DFT results

PET-OMat-S (machine-learned potential) predicts that CaRu2GeAs (I4mm) has a bulk modulus of 103 GPa.
PET-OMAD-S (machine-learned potential) predicts that Al3NPAs (P3m1) has a bulk modulus of 92 GPa.
HSE gives cubic In4AsP3 (Pm-3m) a bulk modulus of 83 GPa.
GGA-PBEsol gives trigonal KRb3Tl4S4 (P3m1) a bulk modulus of 17 GPa.
HSE gives monoclinic PbSi5 (C2/m) a bulk modulus of 79 GPa.
GGA-PBEsol predicts that cubic MgHf3N (Pm-3m) has a bulk modulus of 146 GPa.
PET-OMAD-S (machine-learned potential) gives rock-salt ZnO (Fm-3m) a bulk modulus of 172 GPa. In experiments on it, the bulk modulus is 202.5 GPa (powder, 300 K, high-pressure X-ray diffraction).
PET-OMAD-S (machine-learned potential) predicts that orthorhombic iron disulphide has a bulk modulus of 163 GPa. Experimentally, it has a bulk modulus of 146.5 GPa (powder, high-pressure X-ray diffraction).
GGA-PBEsol gives Ca2Pt3Si (R-3m) a bulk modulus of 138 GPa.
PET-MAD-S 1.6 (machine-learned potential) predicts that tetragonal KTaN2 (I-42d) has a bulk modulus of 53 GPa.
PET-OMat-S (machine-learned potential) predicts that orthorhombic TiCu (Pmma) (remark: doubtful: it relaxed to a cell whose proportions differ from the given one's by over 8%) has a bulk modulus of 122 GPa.
PET-OMat-S+D3(BJ) (machine-learned potential) predicts that H2GaBr5 (P1) has a bulk modulus of 7 GPa.